According to PET-MAD-S 1.6 (machine-learned potential), Nb4AsP3 (Pmm2) (-3% biaxial strain in the (001) plane) (remark: without LO-TO splitting) has an ω_max(Γ) of 388 cm⁻¹.
At the r²SCAN level, Ta2Al (I4/mmm) (remark: without LO-TO splitting) shows an ω_max(Γ) of 308 cm⁻¹.
At the GGA-PBEsol level, NaPSSe2 (Immm) (remark: without LO-TO splitting) shows an ω_max(Γ) of 513 cm⁻¹.
According to r²SCAN, intermetallic In2Mg (I4/mcm) (remark: without LO-TO splitting) has an ω_max(Γ) of 318 cm⁻¹.
At the GGA-PBEsol level, Hg4Zn2Se5Te (P3m1) (remark: without LO-TO splitting) shows an ω_max(Γ) of 214 cm⁻¹.
At the r²SCAN level, SiSe2 (I-42d) (remark: without LO-TO splitting) shows an ω_max(Γ) of 448 cm⁻¹. Measurements on SiSe2 (bulk chain structure of edge-sharing tetrahedra, Ibam) find a highest zone-centre phonon of 515 cm⁻¹ (Raman).
At the PET-OMAD-S (machine-learned potential) level, SiO2 (C222_1) (remark: without LO-TO splitting) shows an ω_max(Γ) of 1231 cm⁻¹. In experiments on SiO2 (P42/mnm), the highest zone-centre phonon is 966.2 cm⁻¹ (Raman).
According to GGA-PBEsol, Zn4Cu (I4/mmm) (on the lattice of Pt4Cu) (remark: without LO-TO splitting) has an ω_max(Γ) of 174 cm⁻¹.
At the MACE-MPA-0 (machine-learned potential) level, intermetallic YPt2Au3 (Imm2) (remark: without LO-TO splitting) shows an ω_max(Γ) of 217 cm⁻¹.
At the r²SCAN level, Sc2Cu2STe3 (C2) (remark: without LO-TO splitting) shows an ω_max(Γ) of 372 cm⁻¹.
According to r²SCAN, magnesium cadmium sulfide (Mg2Cd3S5) (R3m) (-0.75% biaxial strain in the (0001) plane) (remark: without LO-TO splitting) has an ω_max(Γ) of 397 cm⁻¹.
According to GGA-PBEsol, Ge3SnO8 (Cmmm) (remark: without LO-TO splitting) has an ω_max(Γ) of 803 cm⁻¹.
At the GGA-PBEsol level, CrB-type ScSi (remark: without LO-TO splitting) shows an ω_max(Γ) of 399 cm⁻¹.
According to r²SCAN+D3(BJ), calcium iodide (CaI2) (R-3m) (remark: without LO-TO splitting) has an ω_max(Γ) of 207 cm⁻¹.
At the r²SCAN+D3(BJ) level, Cu2VTeS3 (Cm) (+1.5% biaxial strain in the (001) plane) (remark: without LO-TO splitting) shows an ω_max(Γ) of 470 cm⁻¹.
According to r²SCAN, intermetallic V2Co3 (I4/mmm) (remark: without LO-TO splitting) has an ω_max(Γ) of 293 cm⁻¹.
According to GGA-PBEsol, lead tin selenide (Pb6SnSe7) (R-3m) (remark: without LO-TO splitting) has an ω_max(Γ) of 153 cm⁻¹.
At the r²SCAN level, barium zirconium phosphide (BaZrP2) (R-3m) (remark: without LO-TO splitting) shows an ω_max(Γ) of 314 cm⁻¹.
According to HSE06, CsCl2 (C2/m) (remark: without LO-TO splitting) has an ω_max(Γ) of 431 cm⁻¹.
According to BEEF-vdW, intermetallic Au3In (P4/mmm) (remark: without LO-TO splitting) has an ω_max(Γ) of 140 cm⁻¹.
According to GGA-PBEsol, PbMg2SiP4 (I-4) (remark: without LO-TO splitting) has an ω_max(Γ) of 459 cm⁻¹.
According to GGA-PBEsol, Hg3S2Te (I-4m2) (remark: without LO-TO splitting) has an ω_max(Γ) of 247 cm⁻¹.
At the r²SCAN level, Ca2Cd3ZnO6 (C2) (remark: without LO-TO splitting) shows an ω_max(Γ) of 599 cm⁻¹.
At the PET-MAD-S 1.6 (machine-learned potential) level, intermetallic YPt2Al (R-3m) (remark: without LO-TO splitting) shows an ω_max(Γ) of 326 cm⁻¹.